formula  space group  system  expt.  functional  remark  electron affinity χ [eV]
aluminum nitride (AlN)  F-43m, No. 216  (110) facet, d_slab = 4.7 Å  AlN (wurtzite, P63mc): electron affinity = 1.9 eV (298 K)  HSE06@PBE  -  3.2
2H-tungsten ditelluride  -  atomically thin sheet, layer count 4  -  r²SCAN  -  3.7
GeSnSTe(11-20) surface  R3m, No. 160  d_slab = 4.2 Å  -  LDA  -  4.1
monoclinic GaInO3(100) surface  -  d_slab = 6.4 Å  -  PBEsol  -  4.9
SnZnI4Br2  -  atomically thin sheet  -  rSCAN  -  5.2
Sc2SeTe2  R-3m  sheet, 1 layer  -  PBE+D3(BJ)  -  5.0
AlNO4  P21  (100) surface, 7.8 Å film  -  LDA  -  6.2
MoW3Se8  -  sheet  -  HSE06@PBE  -  3.2
Al3NPAs(010) surface  Imm2, No. 44  d_slab = 7.4 Å  -  LAK  -  3.7
GeSi5(010) surface  Imm2, No. 44  d_slab = 17.4 Å, hydrogen termination  -  r²SCAN  -  3.7
Sn2CGe  P3m1  (11-20) surface, 7.9 Å film  -  PBE  -  4.1
rocksalt lead selenide(001) surface  -  d_slab = 15.6 Å  PbSe (Fm-3m): electron affinity = 4.2 eV  LDA  -  4.1
Sc4SSe3Te2  -  atomically thin sheet  -  PBE  -  5.0
cesium hexafluorosilicate (Cs2SiF6)  Fm-3m, No. 225  (110) facet, d_slab = 6.3 Å  -  LDA  -  1.5
Pt2Sn2S7Se  Cm, No. 8  atomically thin sheet, layer count 2  -  r2SCAN+D3(BJ)  doubtful  5.0
β-lead(II) oxide  Pbcm, No. 57  atomically thin sheet, layer count 2  -  PBE+D3  -  2.4
GaIn2P3(010) surface  Imm2, No. 44  d_slab = 12.1 Å  -  HSE06@PBE  -  3.6
rutile-type ZrO2  P42/mnm  (100) surface, 12.3 Å film  ZrO2 (phase not stated): electron affinity = 2.4 eV  LDA  -  4.3
Al2O3  -  (100) film, about 12 Å thick, with In for the outermost Al  -  LAK  -  2.9
wurtzite magnesium selenide(11-20) surface  P63mc, No. 186  d_slab = 8.4 Å  -  optB88-vdW  -  3.5
Hg2SSe(110) surface  Pmc21, No. 26  d_slab = 7.4 Å  -  PBEsol  -  4.8
zincblende tantalum carbide(110) surface  -  d_slab = 6.7 Å  -  LDA  -  4.4
wurtzite GaN  P63mc  (10-10) surface, 8.3 Å film  electron affinity = 4.06 eV ((10-10) face, scanning tunnelling spectroscopy in vacuum)  r²SCAN  -  3.8
SnGe  F-43m  (110) surface, 6.5 Å film, hydrogen-capped  -  LDA  -  3.9